First-principles data

* Cu3TaS2Te2 (Cmm2), +3% uniaxial strain along [010]: HISS+SOC calculated bandgap energy 2.0 eV
* MgSc3Pd2 (P4/mmm): r2SCAN formation enthalpy -0.6 eV atom⁻¹
* NiAs-type magnesium selenide (P63/mmc): r2SCAN (remark: without LO-TO splitting) highest Γ-point phonon frequency 375 1/cm
* WPtNi (I4mm): PBEsol ρ × λ (directional average) 7.217 10⁻¹⁶ Ω m², ρ_0λ within the basal plane 6.396 10⁻¹⁶ Ω m², c-axis resistivity scaling figure of merit (ρ_0λ) 9.710 10⁻¹⁶ Ω m², ν (Hill average) 0.306, longitudinal wave speed c_L in a polycrystal 5.015 km/s, polycrystalline transverse sound velocity 2.650 km/s
* HfZrTiS6 (Cm): rVV10 hole effective mass (harmonic mean over directions) 0.647 mₑ, maximum zone-centre vibrational frequency of the computational cell 333.9 1/cm
* HfMnCoGe (F-43m): r2SCAN density ρ 11.41 g/cm3, average nearest-neighbor distance ⟨d_NN⟩ 2.584 Å, cell length a 5.967 Å, average nearest-neighbor distance at the 8-coordinate Hf site 2.584 Å
* W2IrPt (Cmmm): HSE06 (remark: doubtful: it includes the strain energy of another functional's geometry) total-energy difference E − E_Pmm2 50.25 meV/atom
* lanthanum tantalate (Cmc21), -1% uniaxial strain along [010]: r2SCAN E_strained − E_unstrained 0.508 meV/atom, uniaxial stress (+ tensile, − compressive) -1.199 GPa
* MoAl2 (P2/m), on the lattice of TiAl2: HSE03 average DOS within approximately ±0.2 eV of the Fermi level 0.612 states/eV per atom
* LuScTi2O7 (C2): SevenNet-0+D3(BJ) (machine-learned potential) polycrystalline transverse sound velocity 2.951 km/s, elastic-constant Debye temperature T_D 414.0 K
* Ba2Ag5SbSe5S (Cm): r2SCAN electron band mass 0.52 mₑ
* HfW2VC4 (I4/mmm): HSE06 (remark: doubtful: it includes the strain energy of another functional's geometry) formation enthalpy -0.2 eV atom⁻¹
* B3 magnesium telluride: r2SCAN static dielectric constant 7; vs observed: MgTe (β, wurtzite, P63mc): static permittivity = 6.1
* La2FeSn (R3m): r2SCAN (remark: not the ground state) formation enthalpy -0.2 eV atom⁻¹
* CuAl3P2Se2 (P-4m2): HSEsol calculated bandgap energy 1.9 eV
* CuAu-ordered Ga0.5Al0.5As: B1WC (remark: doubtful: it includes the strain energy of another functional's geometry) total-energy difference E − E_R3m 2.01 meV/atom
* Al2Ga2SbAs3 (Pmm2), +1.5% biaxial strain in the (001) plane: PBEsol E_strained − E_unstrained 3.349 meV/atom, direction-averaged in-plane stress σ_ip (positive for tension) 1.452 GPa
* Pd5Zn2Cu (I4/mmm), on the lattice of Pd5Au2Cu: PBEsol ρ(300 K) 13 μΩ cm
* PbCd3S4 (Cm), +3% biaxial strain in the (100) plane: r2SCAN average volume per atom 27 Å^3/atom
* Sr2SnI6 (C2/m), +3% biaxial strain in the (001) plane: HSE06+D3(BJ) calculated bandgap energy 2.9 eV
* orthorhombic LaInO3 (Pnma): HSE06 average volume per atom 14 Å^3/atom; vs observed: volume = 13.97 Å³/atom (295 K, diffraction)
* FeCoNi2 (P4/mmm), +1% biaxial strain in the (001) plane: HSE06 magnetic moment per atom 1.6 μB per atom
* CoRu7 (Fm-3m): LDA average volume per atom 13 Å^3/atom
* tetragonal yttrium dicarbide (I4/mmm), +2% uniaxial strain along [110], other dimensions held: r2SCAN calculated bandgap energy 0.0 eV; vs observed: unstrained YC2 (CaC2 type (C11a), body-centred tetragonal, I4/mmm): band gap = 0 eV (a metal, no gap)
* sodium oxide (P42/mnm): HSE06 maximum zone-centre vibrational frequency of the computational cell 401.5 1/cm
* SrLa2HfO6 (R-3): PBEsol average volume per atom 16 Å^3/atom
* MgHgSiGeP4 (I-4): PBEsol static dielectric constant 15
* CsKLi2S2 (P4mm), on the lattice of CsKLi2Se2: HSE06 calculated bandgap energy 3.2 eV
* Zn3Ge (Pm-3m): PET-OMAD-S (machine-learned potential) (remark: without LO-TO splitting) highest Γ-point phonon frequency 168 1/cm
* Ba2HgP2 (I4/mmm): PET-OMat-S (machine-learned potential) elastic stiffness constant C44 1.93 GPa, ν (Hill average) 0.338
* Ga4Al3NAs6 (R3m): PBEsol (remark: without LO-TO splitting) highest Γ-point phonon frequency 575 1/cm
* MnHfBr6 (R-3): r2SCAN density ρ 5.116 g/cm3, average nearest-neighbor distance ⟨d_NN⟩ 2.626 Å, cell length a 6.650 Å, cell parameter along the c axis 18.12 Å, average nearest-neighbor distance at the 2-coordinate Br site 2.654 Å